DFT (r2SCAN) predicts that rhombohedral PdCu (space group R-3m, #166) has a volume of 13.4 Å³ per atom. Experiment gives PdCu (Pm-3m) a volume of 13.34 Å³/atom (diffraction). HSE12 gives Si substituting for Bi (next to 8 Bi and 4 Ca) in CaLaBi6 (space group P4/mmm) (1 in 24) a density of states within about 0.4 eV of the Fermi level of 0.460 states/eV per atom. HSE03 gives a substitutional Ga impurity at the B site (GaB) in trigonal YNi<sub>3</sub>AuB (space group P-31m, #162) (sublattice concentration 1/6) a density of states within about 0.4 eV of the Fermi level of 0.364 states/eV per atom. DFT (PBEsol) predicts that a neutral N vacancy (VN) (6-fold site) in hexagonal Zr<sub>5</sub>TaC<sub>2</sub>N<sub>4</sub> (space group P-6m2, #187) (48 atoms/cell) has a density of states within about 0.4 eV of the Fermi level of 0.268 states/eV per atom.